Computed values

| Formula | Space group | System | Theory | Remark | Result | experiment |
|---|---|---|---|---|---|---|
| HgSe | R3m | P substituting for Se, under -1.2% of biaxial strain in the (111) plane, 1 in 16 | PBEsol | - | lattice constant a 4.294 Å; lattice constant c 10.66 Å; mean distance from the doped site to its 4 nearest neighbours 2.444 Å; change in volume per atom -0.770 % | - |
| ordered Ge0.25Si0.75O2 | P2/m | P_O (site 1 of 4), 6.25% P | PBEsol | - | lattice constant a 4.302 Å; lattice constant b 2.732 Å; lattice constant c 10.03 Å; mean distance from the doped site to its 3 nearest neighbours 2.305 Å; change in volume per atom 19.09 % | - |
| ordered W0.5Mo0.5S2 | P-3m1 | Cr_Mo, 1 in 8 | PBE+D3(BJ) | doubtful | lattice constant a 3.145 Å; lattice constant c 24.20 Å; mean distance from the doped site to its 6 nearest neighbours 2.322 Å; change in volume per atom -0.552 % | - |
| D019 ZrNi3 | P6_3/mmc | Al_Ni, 1 in 18 | r2SCAN | - | lattice constant a 5.288 Å; lattice constant c 4.335 Å; mean distance from the doped site to its 12 nearest neighbours 2.663 Å; change in volume per atom 1.866 % | - |
| NaCl-type ScSb | - | - | PBE | - | lattice constant a 5.878 Å; density 5.451 g/cm³; mean distance to the nearest neighbour 2.939 Å; shortest distance between two atoms 2.939 Å | a = 5.86 Å (rock-salt) |
| ordered In0.5Al1.5O3 | R3 | - | PBE | - | lattice constant a 5.006 Å; lattice constant c 13.46 Å; density 4.974 g/cm³; mean distance to the nearest neighbour 1.912 Å; mean distance from Al to its 6 nearest neighbours 1.954 Å | - |
| ordered Sc0.2In0.4Al0.4N | R3m | Cd_Al (site 1 of 2), 25% Cd | PBEsol | - | lattice constant a 3.361 Å; lattice constant c 42.12 Å; mean distance from the doped site to its 4 nearest neighbours 2.191 Å; change in volume per atom 4.189 % | - |
| ordered Hf0.2Zr0.8N | R-3m | - | PBEsol | - | lattice constant a 3.211 Å; lattice constant c 39.35 Å | - |
| cubic perovskite CsCaF3 | Pm-3m | - | PBEsol | - | lattice constant a 4.497 Å | a = 4.522 Å (perovskite) |
| ordered InP0.5Sb0.5 | P3m1 | - | PBE | - | lattice constant a 4.441 Å; lattice constant c 7.330 Å; density 5.073 g/cm³; mean distance to the nearest neighbour 2.662 Å; shortest distance between two atoms 2.589 Å | - |
| Sr2RuSnO6 | I4/m | - | PBE | not the ground state | lattice constant a 5.676 Å; lattice constant c 8.195 Å; density 6.176 g/cm³; mean distance to the nearest neighbour 2.133 Å; mean distance from Sr to its 8 nearest neighbours 2.705 Å | - |
| YRu2Si2 | I4/mmm | - | PBEsol | - | lattice constant a 4.135 Å; lattice constant c 9.500 Å; density 7.100 g/cm³; mean distance to the nearest neighbour 2.514 Å; shortest distance between two atoms 2.355 Å | a = 4.158, c = 9.546 Å (ThCr2Si2-type body-centered tetragonal, quoted experimental structure) |